DFT results

According to PBEsol, PbSi3CGe3 (Amm2) has a volume of 18.8 Å³/atom.
According to SCAN+rVV10, trigonal AlGeP (P3m1) has a volume of 21.1 Å³/atom.
According to r²SCAN+D4, orthorhombic InGa3As2Sb2 (Amm2) (under 8 GPa pressure) has a volume of 24.2 Å³/atom.
At the SevenNet-0 (machine-learned potential) level, rhombohedral NaNCO (R-3) shows a volume of 19.4 Å³/atom.
According to PET-OMAD-S (machine-learned potential), tetragonal BeCu2SnTe4 (I-42m) has a volume of 26.5 Å³/atom.
According to BEEF-vdW, orthorhombic Mg2Pd2Sn (Immm) has a volume of 19.5 Å³/atom.
Measurements on BaMg2Sb2 (P-3m1) find a volume of 31.92 Å³/atom (diffraction). At the MACE-MPA-0 (machine-learned potential) level, BaMg2Sb2 (I4/mmm) shows a volume of 31.5 Å³/atom.
Measurements on GaSe (P63/mmc) find a volume of 24.24 Å³/atom (diffraction). According to r²SCAN+D3(BJ), 2H β-GaSe has a volume of 24.5 Å³/atom.
At the MACE-MPA-0 (machine-learned potential) level, orthorhombic LaIrRh (Imma) shows a volume of 19.3 Å³/atom.
According to PBEsol, orthorhombic WRu2Ir (Ama2) has a volume of 14.0 Å³/atom.
According to MACE-MPA-0 (machine-learned potential), hexagonal SiSn (P6_3mc) has a volume of 27.3 Å³/atom.
At the SevenNet-0 (machine-learned potential) level, tetragonal Ba3CdN2O (P4/mmm) shows a volume of 24.2 Å³/atom.
At the PET-MAD-S 1.6 (machine-learned potential) level, monoclinic K6Au2IBr3 (C2) shows a volume of 37.8 Å³/atom.
At the r²SCAN+rVV10 level, tetragonal ZnSnBi2 (I-42d) shows a volume of 34.1 Å³/atom.
At the BEEF-vdW level, rhombohedral Ca4Ga2Al (R-3m) shows a volume of 28.6 Å³/atom.
According to PBEsol, monoclinic Cd2Zn2Se3Te (Pm) has a volume of 26.5 Å³/atom.
According to r2SCAN, tetragonal NbWMo2 (P4/mmm) has a volume of 16.2 Å³/atom.
At the HSE06+D3(BJ) level, triclinic YPSe4 (P-1) (under 0.5 GPa pressure) shows a volume of 24.7 Å³/atom.
At the r2SCAN level, Zn3CdBi2P2N8 (P1) shows a volume of 12.8 Å³/atom.
Measurements on unstrained HgS (F-43m) find a volume of 25.05 Å³/atom (diffraction). According to HSE06, β-HgS (F-43m) (-1% uniaxial strain along [001]) has a volume of 26.0 Å³/atom.
As measured, unstrained AlAs (F-43m) has a volume of 22.67 Å³/atom (diffraction). At the PET-OMat-S (machine-learned potential) level, wurtzite AlAs (uniaxially strained by -2.4% along [0001]) shows a volume of 23.2 Å³/atom.
At the rVV10 level, Ca2Rh3In (R-3m) shows a volume of 19.9 Å³/atom.
At the r2SCAN level, rhombohedral In7As2Sb5 (R3m) (uniaxially strained by -0.75% along [11-20]) shows a volume of 33.2 Å³/atom.
In experiments on unstrained BP (F-43m), the volume is 11.77 Å³/atom (diffraction). At the r2SCAN level, wurtzite BP (P6_3mc) (under biaxial strain of -1% in the (0001) plane) shows a volume of 11.4 Å³/atom.
According to rVV10, monoclinic Si3O4 (P2_1/c) has a volume of 10.3 Å³/atom.
According to PBEsol, orthorhombic La4Pt4SbAs3 (Imm2) has a volume of 22.6 Å³/atom.
At the PBEsol level, trigonal MgZnO2 (P-3m1) (uniaxially strained by -0.5% along [0001]) shows a volume of 9.5 Å³/atom.
At the r²SCAN+rVV10 level, tetragonal Au5InP (P4/mmm) shows a volume of 18.2 Å³/atom.
According to PBEsol, PbSnSeTe (P21/m) has a volume of 29.7 Å³/atom.
At the PBEsol level, Ca3MgAs2N6 (P1) shows a volume of 14.2 Å³/atom.
At the MACE-MPA-0 (machine-learned potential) level, tetragonal PtAu2In (P4/mmm) shows a volume of 17.9 Å³/atom.
According to r²SCAN+D3(BJ), NaMg2AlS4 (I-42m) (-1.2% biaxial strain in the (100) plane) has a volume of 22.0 Å³/atom.